Calculated properties

Calculations on La3Te4 [I-43d] with a learned potential, quasi-harmonic to first order, on a structure that the potential relaxed and DFT didn't yield a direction-averaged linear CTE at 300 K (MLIP) of 14.9 ppm/°C, a MLIP-predicted mean CLTE, 300 K to 1000 K of 15.1 ppm/°C, a MLIP-predicted mode-averaged Gruneisen parameter at T = 300 K of 2.07, a thermal pressure coefficient αK_T at 300 K (MLIP) of 2.67 MPa/K, a linear thermal expansion coefficient along the a axis at 300 K from a machine-learning potential of 14.9 ppm/°C and a b-axis CTE at 300 K (ML potential) of 14.9 ppm/°C. Experimentally, La3Te4 (I-43d) has a Grüneisen parameter of 1.76 (295 K, experimental thermodynamic value from Delaire et al. 2009).
Calculations on double perovskite LiBa₂ReO₆ [Fm3̄m, no. 225] with a learned potential, quasi-harmonic to first order, on a structure that the potential relaxed and DFT didn't yield a direction-averaged linear CTE at 300 K (MLIP) of 16.9 ppm/°C, a MLIP-predicted mean CLTE, 300 K to 1000 K of 18.3 ppm/°C, a MLIP-predicted mode-averaged Gruneisen parameter at T = 300 K of 1.97, a thermal pressure coefficient αK_T at 300 K (MLIP) of 4.90 MPa/K, a linear thermal expansion coefficient along the a axis at 300 K from a machine-learning potential of 16.9 ppm/°C and a b-axis CTE at 300 K (ML potential) of 16.9 ppm/°C.
Calculations on GaTi3N2 [P63/mmc] with a learned potential, quasi-harmonic to first order, on a structure that the potential relaxed and DFT didn't yield a direction-averaged linear CTE at 300 K (MLIP) of 7.6 ppm/°C, a MLIP-predicted mean CLTE, 300 K to 1000 K of 8.9 ppm/°C, a MLIP-predicted mode-averaged Gruneisen parameter at T = 300 K of 1.56, a thermal pressure coefficient αK_T at 300 K (MLIP) of 4.30 MPa/K, a linear thermal expansion coefficient along the a axis at 300 K from a machine-learning potential of 8.0 ppm/°C and a b-axis CTE at 300 K (ML potential) of 8.0 ppm/°C.